Simulation summary

When rhombohedral sodium tantalum nitride (NaTaN$_{2}$) (R$\bar{3}$m) (+3% biaxial strain in the (0001) plane) is calculated with r2SCAN, the mean atomic volume is 12 A^3/atom.
When trigonal ordered W$_{0.5}$Mo$_{0.5}$Se$_{2}$ (P$\bar{3}$m1) (+1.5% biaxial strain in the (0001) plane) is calculated with GFN1-xTB (tight binding) (remark: doubtful: it relaxed to a cell whose proportions differ from the given one's by over 8%), the mean atomic volume is 20 A^3/atom.
When LaNdH6 (R-3m) (-1% uniaxial strain along [11-20]) is calculated with PBE, the mean atomic volume is 10 A^3/atom.
We ran rVV10 on trigonal tantalum carbide (P3m1) and found that its mean atomic volume is 13 A^3/atom. When TaC (Fm-3m) is measured, the volume is 11.04 Å³/atom (diffraction).
When orthorhombic W$_{2}$IrAg intermetallic (Pmm2) (at 12 GPa) is calculated with PBE, the mean atomic volume is 15 A^3/atom.
When trigonal WNbS$_{3}$Se (P3m1) (-1.2% biaxial strain in the (0001) plane) is calculated with GFN1-xTB (tight binding), the mean atomic volume is 17 A^3/atom.
We ran PBE on HoMn6Zn2Sn4 (P6/mmm) and found that its mean atomic volume is 17 A^3/atom.
We ran PBEsol on monoclinic PdPtGeSi (P2$_{1}$/m) (-0.5% biaxial strain in the (100) plane) and found that its mean atomic volume is 15 A^3/atom.
We ran PET-OMAD-S (machine-learned potential) on trigonal ordered Ta$_{0.5}$Nb$_{0.5}$N (P3m1) and found that its mean atomic volume is 13 A^3/atom.
We ran PET-OMat-S+D3(BJ) (machine-learned potential) on orthorhombic AlGaAsP (Pmm2) (at 1.5 GPa) and found that its mean atomic volume is 21 A^3/atom.
When triclinic Ga$_{3}$In$_{2}$AsN$_{4}$ (P1) (+1.6% uniaxial strain along [001]) is calculated with PBEsol, the mean atomic volume is 15 A^3/atom.
When orthorhombic tantalum molybdenum sulfide (TaMo$_{3}$S$_{8}$) (Imm2) (+1% uniaxial strain along [001]) is calculated with PBE+D3(BJ), the mean atomic volume is 18 A^3/atom.
We ran SevenNet-0 (machine-learned potential) on tetragonal barium copper ruthenium arsenide (BaCuRuAs$_{2}$) (I$\bar{4}$m2) (+1% uniaxial strain along [001]) and found that its mean atomic volume is 22 A^3/atom.
When BaSrTi2O6 (P4mm) (+1.2% uniaxial strain along [100]) is calculated with r2SCAN+D3(BJ), the mean atomic volume is 12 A^3/atom.
When IrCuGe2 (Pnnm) is calculated with PET-OMat-S (machine-learned potential), the mean atomic volume is 16 A^3/atom.
We ran CHGNet 0.3.0 (machine-learned potential) on tetragonal lanthanum bismuth aluminum oxide (LaBiAl$_{2}$O$_{6}$) (I$\bar{4}$2m) (+0.75% biaxial strain in the (001) plane) and found that its mean atomic volume is 11 A^3/atom.